Simulation summary

lanthanum tin selenide (LaSnSe) (space group I4/mmm) by DFT (r2SCAN) => cell parameter a 4.219 Å, c lattice constant 19.32 Å
MgCdZn2Se4 (space group P3m1), In substituting for Zn (site 1 of 2), 1 in 8 by DFT (r2SCAN) => cell parameter a 4.178 Å, c lattice constant 13.65 Å, average distance from the dopant site to its 4 nearest neighbors 2.729 Å, change in cell volume per atom 2.726 %
Co-Pd-Ni compound Co3Pd2Ni3 (space group R3m) by DFT (r2SCAN) => cell parameter a 2.579 Å, c lattice constant 49.65 Å, density ρ 9.853 g cm⁻³, mean nearest-neighbour distance 2.496 Å, shortest interatomic distance 2.429 Å
zirconium aluminum nitride (Zr3AlN) (space group Cmcm) by DFT (r2SCAN) => cell parameter a 3.371 Å, b 11.54 Å, c lattice constant 8.991 Å; vs measured: a = 3.369, b = 11.498, c = 8.982 Å (single crystal, single-crystal X-ray diffraction, on the paper's own axes)